- zinc-blende ZnSe: r²SCAN mean atomic volume 23 Å^3/atom [lab value: volume 22.55 Å³/atom (diffraction)]
- YGa2 in P6/mmm, -2.25% biaxial strain in the (11-20) plane: PBEsol mean atomic volume 20 Å^3/atom [lab value: unstrained YGa2 (P6/mmm): volume 21.10 Å³/atom (diffraction)]
- zinc-blende AlAs in F-43m, +0.5% uniaxial strain along [001]: PBEsol mean atomic volume 23 Å^3/atom [lab value: unstrained AlAs (F-43m): volume 22.67 Å³/atom (diffraction)]
- zinc-blende ZnTe: PBE mean atomic volume 29 Å^3/atom [lab value: volume 28.08 Å³/atom (diffraction)]